Calculated properties

- PrRh₂Si₂ (I4/mmm, No. 139): DFT (r2SCAN) (remark: 4f levels left out) calculated VBM–CBM gap 0.00 eV; vs observed: band gap = 0 eV (a metal, no gap)
- CsRb₂SiF₇ (P4/mbm, No. 127): DFT (r2SCAN) bulk modulus K 31 GPa
- La₂Pt₆Al (R3̄m, No. 166): DFT (r2SCAN) formation energy -1.03 eV per atom
- ZnIn₂SnO₆(011̄2) slab (R3, No. 146): r2SCAN+rVV10 (remark: may be polar) surface energy σ 1.62 J/m2
- Al₇₂SbO₇₂N₂₃ (P3m1, No. 156): DFT (r2SCAN) cell volume per atom 9.2 Å3/atom
- K₂ZnTiO₄ (Pca2₁, No. 29): DFT (r2SCAN) formation energy -2.39 eV per atom
- Al₄₈SnGe₁₁O₉₆ (C2/m, No. 12): hybrid DFT (HSE06) calculated band gap including spin-orbit coupling 5.90 eV
- RbIO₄ (rubidium metaperiodate) (I4₁/a, No. 88): DFT (r2SCAN) mass per unit volume 4.02 g/cm³, decomposition energy (negative if stable) 93 meV/atom, cohesive energy 2.98 eV per atom; vs observed: density = 3.918 g/cm³ (tetragonal H0_4)
- SrCu₂Al₃ (Cmcm, No. 63): RPBE energy of adsorption of H minus that of OH using the Hammer–Hansen–Nørskov revised PBE (RPBE) functional 1.24 eV
- BiCuW₂O₈(101) slab (P1̄, No. 2): DFT (r2SCAN) ionization energy 5.38 eV
- Zn₃BeTe₄ (I4̄2m, No. 121): DFT (r2SCAN) bulk modulus K 52 GPa
- RaTaS₃(112̄0) slab (P6₃/mmc, No. 194): r2SCAN+rVV10 electron work function 3.76 eV
- ferroelectric orthorhombic zirconium oxide: hybrid DFT (HSE06) calculated VBM–CBM gap 5.50 eV; vs observed: ZrO2 (monoclinic, P21/c): band gap = 5.83 eV (direct)
- Hf₆C (P3̄1m, No. 162): DFT (r2SCAN) cell volume per atom 20.2 Å3/atom
- Cu2Mg(PO4)2 (P1): r2SCAN+U+rVV10 total magnetic moment per atom 0.00 μB/atom
- Ba3Ti2O7 (Fmm2): hybrid DFT (HSE06) calculated minimum direct band gap 4.06 eV